formula, symmetry, system, measured, functional, remark, result
Sr2Nb5O9, "P4/mmm, No. 123", -, -, DFT (PBEsol), -, magnetic moment 0.00 Bohr magnetons per atom
W2Sb2O9, "Pbcn, No. 60", -, -, r2SCANh, without LO-TO splitting, top zone-centre optical mode 1050 1/cm
Ag2Al2Te3Se, "C2, No. 5", start: HSE06, -, G0W0@HSE06 (with r2SCAN's spin-orbit coupling added), -, "lowest direct QP gap from one-shot GW on HSE06 with spin-orbit interaction included 2.36 eV; minimum direct gap minus fundamental gap (G0W0 on HSE06, with spin-orbit coupling) 0.00 eV"
Ta2Nb3Mo2, "I4mm, No. 107", -, -, r2SCAN meta-GGA, -, ρ_calc 11.48 g/cm^3; formation energy ΔE_cp relative to the most competing phases 12 meV atom⁻¹; cohesive energy 6.74 eV atom⁻¹; total density of states (TDOS) at E_F 1.04 per eV per atom
Hg3SeS2, "Imm2, No. 44", -, -, HSE06 hybrid DFT, -, computed direct band gap 0.12 eV; ρ_calc 7.61 g/cm^3; formation energy ΔE_cp relative to the most competing phases 3 meV atom⁻¹
Hf2Te, "C2/m, No. 12", -, -, vdW-DF-cx, -, magnetic moment 0.00 Bohr magnetons per atom
Sc4Ir7Ge6, "Im-3m, No. 229", -, -, r2SCAN meta-GGA, -, magnetic moment 0.00 Bohr magnetons per atom
cementite-type Pd3P, -, -, -, r2SCAN meta-GGA, -, magnetic moment 0.00 Bohr magnetons per atom
MgZr3Co8, "R3m, No. 160", (01-18)-oriented surface, -, r2SCAN meta-GGA, -, specific surface energy 2.29 J/m2
CaCoTi(AsO4)3, "R3c, No. 161", -, -, r2SCAN+U, without scattering by spins, "κ_ph,a (300 K, r2SCAN+U BTE) 1.52 W m-1 K-1; lattice thermal conductivity along the b axis at room temperature (BTE, r2SCAN+U) 1.52 W m-1 K-1; κ_L along c at room temperature (r2SCAN+U, phonon BTE) 1.45 W m-1 K-1; lattice thermal conductivity along the most conductive direction at room temperature (BTE, r2SCAN+U) 1.52 W m-1 K-1; average κ_L at room temperature without isotope scattering (r2SCAN+U, phonon BTE) 1.50 W m-1 K-1"
BaHo2NiO5, "Immm, No. 71", "temperature: 300, mass of: Ba, mass: 28.0", -, "Boltzmann equation in r2SCAN+U, with Ba's mass set to 28", without scattering by spins, "orientation-averaged phonon thermal conductivity at room temperature from the Boltzmann transport equation using r²SCAN+U and a modified mass for one element 3.79 W m-1 K-1; κ_L along the highest-κ_L direction with one element's mass modified (BTE, r²SCAN+U, 300 K) 4.44 W m-1 K-1; smallest principal value of the lattice thermal conductivity tensor at room temperature from the Boltzmann transport equation with r²SCAN+U and a modified mass for one element 3.41 W m-1 K-1; r²SCAN+U Boltzmann-transport phonon thermal conductivity anisotropy factor (maximum/minimum) at room temperature with one element's atomic mass altered 1.30; r2SCAN+U BTE mean phonon thermal conductivity κ_ph at room temperature with no isotope disorder and the mass of one element substituted 3.80 W m-1 K-1; κ_L along a at room temperature (r2SCAN+U BTE, one element's mass changed) 4.44 W m-1 K-1"
Cl, "Cmce, No. 64", -, -, rev-vdW-DF2, -, magnetic moment 0.00 Bohr magnetons per atom
AgZn2InSe4, I-42m, temperature: 300, -, Boltzmann equation in r2SCAN, -, direction-averaged lattice contribution to the thermal conductivity at room temperature from Boltzmann transport theory at the r2SCAN level 2.58 W m-1 K-1; smallest eigenvalue of the κ_L tensor at room temperature (r2SCAN-BTE) 2.36 W m-1 K-1; anisotropy factor κ_lat(max)/κ_lat(min) at room temperature from the BTE with the r2SCAN meta-GGA 1.14; r2SCAN Boltzmann-equation mean phonon linewidth relative to frequency at room temperature 2.59 %; off-diagonal share of the lattice thermal conductivity at room temperature from r2SCAN Boltzmann transport 4.50 %
MgCd2Te3, "Imm2, No. 44", (010)-oriented surface, -, r2SCAN meta-GGA, -, ionisation energy 5.83 eV
MgNiGe2O6, "R3, No. 146", -, -, "r2SCAN+U, with HSE06's ε∞", -, maximum phonon frequency ω_max at Γ (with NAC) 743 1/cm; refractive index for light polarised along the slowest principal axis 1.93
ZrCuSn, "Pnma, No. 62", -, -, DFT-LDA, -, μ_s (repulsion due to spin fluctuations) 0.08
MgO, -, -, static permittivity 9.6 (cubic), HSE06 hybrid DFT, -, static k value 10.0
SrIn2Bi2, "P63/mmc, No. 194", (10-10)-oriented surface, -, r2SCAN+rVV10, -, workfunction 3.79 eV
Li8SiO6, P63cm, -, -, r2SCAN+rVV10, -, magnetic moment 0.00 Bohr magnetons per atom
Sc8N5, R-3m, spin-orbit: if heavy, -, anisotropic Eliashberg theory in r2SCAN, -, r2SCAN superconducting critical temperature from the anisotropic Eliashberg equations with any spin–orbit coupling (SOC) correction applied 0.0 K
MgCrF6, "R-3, No. 148", -, volume 12.29 Å³/atom (diffraction), r2SCAN meta-GGA, -, V/N 12.0 Å³ per atom
CdGaPS, "R3m, No. 160", -, -, Boltzmann equation in r2SCAN, -, "off-diagonal share of the lattice thermal conductivity at room temperature from r2SCAN Boltzmann transport 0.00 %; anisotropy factor κ_lat(max)/κ_lat(min) at room temperature from the BTE with the r2SCAN meta-GGA 1.29; smallest eigenvalue of the κ_L tensor at room temperature (r2SCAN-BTE) 15.89 W m-1 K-1; r2SCAN Boltzmann-equation mean phonon linewidth relative to frequency at room temperature 0.70 %; average κ_L (r2SCAN, 300 K) 19.0 W m-1 K-1"
Cu6Mn9O20, "P-1, No. 2", -, -, r2SCAN+U, -, shear modulus 57 GPa; modulus of elasticity in tension 153 GPa
B1 AlN, -, -, -, r2SCAN meta-GGA, -, magnetic moment 0.00 Bohr magnetons per atom
BiScO4, "P2/c, No. 13", -, -, r2SCANh, -, computed bandgap energy 2.51 eV
WMo2O6, "P42/mnm, No. 136", -, -, Boltzmann equation in r2SCAN, without scattering by electrons or spins, "anisotropy factor κ_lat(max)/κ_lat(min) at room temperature from the BTE with the r2SCAN meta-GGA 1.58; smallest eigenvalue of the κ_L tensor at room temperature (r2SCAN-BTE) 4.19 W m-1 K-1; average κ_L (r2SCAN, 300 K) 5.81 W m-1 K-1"
MgO2, Pa-3, -, -, r2SCAN meta-GGA, -, "aa component of the lattice thermal conductivity tensor at room temperature (BTE with r2SCAN force constants) 39.42 W m-1 K-1; lattice thermal cond. κ_latt ∥ b (T = 300 K, r2SCAN, Boltzmann eq.) 39.42 W m-1 K-1; phonon thermal conductivity along the c axis at room temperature from r2SCAN Boltzmann transport calculations 39.42 W m-1 K-1; thermal-conductivity-weighted median phonon mean free path at room temperature from r2SCAN BTE calculations 34.8 nm; directionally averaged lattice thermal conductivity κ_l at room temperature for a monoisotopic composition (Peierls–Boltzmann equation, r2SCAN) 41.96 W m-1 K-1; r2SCAN BTE 4ph share of heat-carrying phonon scattering at room temperature 7.0 %"
Sr2Ag3, Cmcm, -, -, r2SCAN meta-GGA, -, ΔE_f -0.27 eV atom⁻¹
La2Al2Ge3, "C2/m, No. 12", -, -, isotropic Eliashberg theory in r2SCAN, -, superconducting transition temperature from isotropic Eliashberg theory 2.4 K
spinel ZnIn2O4, "Fd-3m, No. 227", -, -, "r2SCANh, of the electrons alone, at long wavelengths", -, double refraction 0.000; index of refraction (n) 1.990
Y3Ru2Cu, "P4/mmm, No. 123", -, -, r2SCAN meta-GGA, -, compression modulus 97 GPa
Hg8In, "I4/mmm, No. 139", (301)-oriented surface, -, r2SCAN+rVV10, -, workfunction 4.29 eV